Formula  Space group  Case  Functional  Result  experiment
tetragonal Sr₂ZnGe₂OSe₆  P4̄2₁m  As_Se defect  the study of a defect (r2SCAN+rVV10, along one configuration coordinate)  room-temperature spectral width of the acceptor emission 0.36 eV; Huang-Rhys factor of the defect 14.9  -
monoclinic LiCuSc₂Se₄  Pm  -  HSE  theoretical electronic band gap 1.79 eV  -
Er5Rh2B8  Cmmm  no spin  r²SCAN  mass density 9.47 g/cm^3; total DOS at the Fermi energy 0.311 per eV per atom  -
tetragonal Y₂Fe₃Si₅  P4/mnc  -  r²SCAN  maximum on-site magnetic moment 0.92 Bohr magnetons; μ0M 0.00 T; absolute spin polarisation at the Fermi level 0.00 %; energy of the lowest non-ferromagnetic order relative to the ferromagnetic state -12 meV per magnetic atom  -
monoclinic Ni₉Al₂O₁₂(112̄) slab  C2/m  -  r2SCAN+U  surface energy γ 1.65 J/m2  -
BN  P-62c  -  r2SCAN+D4  exfoliation energy per unit area 18.3 meV/Å^2  -
ZrW4Cu  P4/nmm  -  r²SCAN  elastic shear modulus 103 GPa; Young's modulus 269 GPa  -
trigonal CsPbSi₂O₄Cl  P3̄m1  -  r²SCAN  elastic shear modulus 10 GPa; Young's modulus 27 GPa  -
trigonal In₂WO₆  P321  -  r²SCAN  mass density 7.66 g/cm^3; decomposition energy ΔEd (compound minus competing phases) 4 meV atom⁻¹; cohesive energy 5.36 eV atom⁻¹  -
tetragonal MgAu₂(103) slab  I4/mmm  -  r²SCAN  work function φ 4.39 eV  -
ScNi4Si  Cmmm  (100) surface, no spin  r²SCAN  surface energy γ 2.14 J/m2  -
trigonal PbO₂  P3̄m1  -  r2SCAN+rVV10  average volume per atom 14.3 Å^3/atom  PbO2 (P42/mnm): volume = 13.88 Å³/atom (diffraction)
orthorhombic Ga₂SnO₄  Ama2  -  r²SCAN  elastic shear modulus 24 GPa; Young's modulus 64 GPa  -
rock-salt RaO  -  -  r²SCAN  bulk modulus 67 GPa  -
orthorhombic KY₄Ge₅(010) slab  Cmcm  -  r²SCAN  surface energy γ 0.09 J/m2  -
orthorhombic W₉FeAl  Cmmm  -  r²SCAN  magnetic moment 0.00 Bohr magnetons per atom  -